{"formula": "monoclinic Nb16VTi", "sg": "C2/m", "xc": "MACE-MPA-0 (machine-learned potential)", "volume per atom [Å^3/atom]": 17.9}
{"formula": "monoclinic CaAuAgO2", "sg": "C2/c", "xc": "GGA-PBEsol", "hole conductivity effective mass (directional harmonic mean) [m₀]": 0.734}
{"formula": "CdMg5S5Se", "sg": "P3m1", "xc": "GGA-PBEsol", "bulk modulus B [GPa]": 57}
{"formula": "cubic VMnSrBaO6", "sg": "F-43m", "xc": "PBEsol+DMFT", "maximum long-time d-shell magnetic moment in the paramagnetic phase [μ_B]": 2.880, "largest unscreened (instantaneous) d-shell local moment [μ_B]": 3.079}
{"formula": "α-UNa2O4", "xc": "r2SCAN meta-GGA", "remark": "without LO-TO splitting", "ω_max(Γ) [cm^-1]": 760}
{"formula": "tetragonal Hf5N4", "sg": "I4/m", "case": "-3.6% (110) biaxial strain, out-of-plane dimension fixed", "xc": "GGA-PBEsol", "elastic strain energy [meV atom⁻¹]": 67.96, "mean in-plane normal stress in the tension-positive convention [GPa]": -26.22}
{"formula": "tetragonal InFe2Si", "sg": "P4/mmm", "xc": "r2SCAN meta-GGA", "remark": "doubtful: it relaxed to a cell whose proportions differ from the given one's by over 8%", "near-Fermi-level density of states (DOS, window half-width ≈ 0.2 eV) [states/eV per atom]": 0.518, "mean Fermi speed [10⁵ m/s]": 4.389, "spin polarization around the Fermi energy [%]": -52.32, "Hill shear modulus [GPa]": 53.67, "polycrystalline Young's modulus (Hill) [GPa]": 141.6, "elastic tensor component C11 [GPa]": 185.9}
{"formula": "rhombohedral Ga4Al3P6As", "sg": "R3m", "xc": "MACE-MPA-0 (machine-learned potential)", "elastic tensor component C44 [GPa]": 37.39, "polycrystalline Poisson's ratio ν (Hill average)": 0.287, "Vickers hardness (empirical model) [GPa]": 6.407, "speed of sound (longitudinal, polycrystalline) [km s⁻¹]": 6.394, "aggregate shear-wave velocity VS [km s⁻¹]": 3.494, "Debye temperature ΘD from the average sound velocity [K]": 419.3}
{"formula": "monoclinic AlGaPSb", "sg": "P2/m", "xc": "MS0", "volume per atom [Å^3/atom]": 25.2}
{"formula": "MgHg5Te6", "sg": "P3m1", "case": "+1.5% uniaxial strain along [11-20], other dimensions held", "xc": "HSE06 hybrid DFT", "calculated Eg (direct) [eV]": 0.188}
{"formula": "TaSnSe4", "sg": "P-3m1", "xc": "r²SCAN+D3(BJ)", "formation energy from the elements [eV/atom]": -0.63}
{"formula": "orthorhombic NiAl3Co4", "sg": "Immm", "xc": "r2SCAN meta-GGA", "formation energy from the elements [eV/atom]": -0.43}
{"formula": "trigonal Rh2CaBa3O8", "sg": "P-3m1", "xc": "PBEsol+DMFT", "calculated energy band gap [eV]": 0.51}
{"formula": "monoclinic AsS2", "sg": "C2/m", "xc": "rev-vdW-DF2", "lattice constant a [angstrom]": 13.27, "b [angstrom]": 3.719, "lattice constant c [angstrom]": 5.312, "mass per unit volume [g/cm^3]": 3.729, "average distance from each atom to its closest neighbor [angstrom]": 2.203, "conventional unit cell angle β [°]": 109.2}
{"formula": "HP1-SiS2", "xc": "HSE06+BSE", "electron–hole binding energy of the lowest direct excitonic state [eV]": 0.685, "refractive index n at 589 nm with electron-hole interaction": 2.318}
{"formula": "tetragonal BiPO4", "sg": "I41/a", "xc": "r²SCANh", "calculated energy band gap [eV]": 5.02, "experiment": "BiPO4 (P21/c): band gap 4.49 eV (powder, diffuse reflectance)"}
{"formula": "monoclinic TiNb2HfO8", "sg": "P2/m", "xc": "MACE-MPA-0 (machine-learned potential)", "bulk modulus B [GPa]": 202}
{"formula": "hexagonal NbS", "sg": "P-6m2", "case": "(0001) biaxial strain, ε = +0.75%", "xc": "WC", "near-Fermi-level density of states (DOS, window half-width ≈ 0.2 eV) [states/eV per atom]": 0.639, "mean Fermi speed [10⁵ m/s]": 5.504}
{"formula": "tetragonal AgBaPS4", "sg": "I-4", "xc": "GGA-PBEsol", "remark": "doubtful: it relaxed to a cell whose proportions differ from the given one's by over 8%", "hole conductivity effective mass (directional harmonic mean) [m₀]": 1.990, "median energy of optical transitions [eV]": 5.505}
{"formula": "body-centered tetragonal In", "xc": "r2SCAN meta-GGA", "mass per unit volume [g/cm^3]": 7.239, "experiment": "density 7.36 g/cm³ (273 K)"}
{"formula": "monoclinic Ir2CoSi4", "sg": "C2/m", "case": "lattice fixed to that of CoIr2Ge4", "xc": "optPBE-vdW", "magnetic moment [μB per atom]": 0.05}
{"formula": "tetragonal MnBaAs", "sg": "P4/nmm", "xc": "LDA (VWN)", "near-Fermi-level density of states (DOS, window half-width ≈ 0.2 eV) [states/eV per atom]": 0.700, "spin polarization around the Fermi energy [%]": -32.48, "largest local spin magnetic moment μ_spin [μ_B]": 1.832}
{"formula": "triclinic Sn2HgCdAg4S4Se4", "sg": "P1", "xc": "HSE12s", "calculated energy band gap [eV]": 0.99}
{"formula": "tetragonal LiPt4Sc5", "sg": "P4/mmm", "case": "(001) biaxial strain, ε = -2.4%", "xc": "DFT-LDA", "near-Fermi-level density of states (DOS, window half-width ≈ 0.2 eV) [states/eV per atom]": 0.854}